We ran PET-OMat-S (machine-learned potential) on SnCd₂Pd₃Gd₃ [Amm2, orthorhombic] and found that its incompressibility is 77 GPa. We ran PET-OMAD-S (machine-learned potential) on InScS₂ [R3̄m, rhombohedral] and found that its incompressibility is 52 GPa. We ran DFT (PBEsol) on V8Ga2C3N3 [P-3m1] and found that its incompressibility is 239 GPa. When GaAlNP [Pmn21] is calculated with PET-OMat-S (machine-learned potential), the incompressibility is 104 GPa. We ran PET-MAD-S 1.6 (machine-learned potential) on HfZr3Pd2 [P4mm] and found that its incompressibility is 103 GPa. When PtCa₃Sr [Pm3̄m, cubic] is calculated with AM05, the incompressibility is 29 GPa. We ran DFT (PBEsol) on CrAlZr₆O₂ [Amm2, orthorhombic] and found that its incompressibility is 150 GPa. When ordered Hf₀.₇₅Ti₀.₂₅As [P3m1, trigonal] is calculated with r2SCAN meta-GGA, the incompressibility is 131 GPa. When Ga₃NiSc₃Ge₂ [P6̄2m, hexagonal] is calculated with DFT (PBEsol), the incompressibility is 102 GPa. We ran MACE-MPA-0 (machine-learned potential) on Pd14BiPbAs4 [Cmmm] and found that its incompressibility is 116 GPa. We ran DFT (PBEsol) on Ta2NbW9 [Immm] and found that its incompressibility is 292 GPa. We ran DFT (PBEsol) on TlY₂CsSe₄ [P6̄m2, hexagonal] and found that its incompressibility is 41 GPa. We ran PET-OMat-S (machine-learned potential) on Y4Fe4InGa [C2/m] and found that its incompressibility is 77 GPa. When cubic dimagnesium germanide is calculated with vdW-DF, the incompressibility is 52 GPa. When it is measured, the bulk modulus is 54.6 GPa (single crystal, from measured single-crystal elastic constants). When InZnScY [P4₂/mmc, tetragonal] is calculated with DFT (PBEsol), the incompressibility is 71 GPa. When RhSbSe₄ [C2/m, monoclinic] is calculated with rVV10, the incompressibility is 42 GPa. We ran PET-OMat-S (machine-learned potential) on Al₃Ru₅Ti₂ [P2/m, monoclinic] and found that its incompressibility is 199 GPa. We ran DFT (PBEsol) on AuPd₃Fe [C2/c, monoclinic] and found that its incompressibility is 194 GPa. When Mg₆SiCTe₂ [Fm3̄m, cubic] is calculated with PET-OMAD-S (machine-learned potential), the incompressibility is 58 GPa. When Co₂Fe₂NbZr [Imm2, orthorhombic] is calculated with PET-OMat-S (machine-learned potential), the incompressibility is 150 GPa. When PtIrNb₂Ca [Fmm2, orthorhombic] is calculated with DFT (PBEsol), the incompressibility is 148 GPa. We ran PET-OMat-S (machine-learned potential) on Be2Zn2CdSSe4 [Imm2] and found that its incompressibility is 60 GPa. We ran DFT (PBEsol) on Ru3Ga2Al [Cmmm] and found that its incompressibility is 227 GPa. When Cr₅Re [P1̄, triclinic] is calculated with r2SCAN meta-GGA, the incompressibility is 295 GPa. When Al₃CuNi [R3m, rhombohedral] is calculated with SevenNet-0 (machine-learned potential), the incompressibility is 116 GPa. When Cu₃LaP₂ [C2/m, monoclinic] is calculated with DFT (PBEsol), the incompressibility is 100 GPa. When B2 PdAl [Pm-3m] is calculated with r2SCAN meta-GGA, the incompressibility is 174 GPa. We ran DFT (PBEsol) on CsAuTe2Se [C2/c] and found that its incompressibility is 16 GPa. When GaIn₂Ag₃Se₆ [C2/m, monoclinic] is calculated with PET-OMAD-S (machine-learned potential), the incompressibility is 70 GPa. When Al₂Ti₂Hf [P4/mbm, tetragonal] is calculated with MACE-MPA-0 (machine-learned potential), the incompressibility is 141 GPa. When Ni₆PdCo₅ [Cmmm, orthorhombic] is calculated with EAM (force field), the incompressibility is 175 GPa. When BaSc2Ni9 [R-3m] is calculated with DFT (PBEsol), the incompressibility is 142 GPa.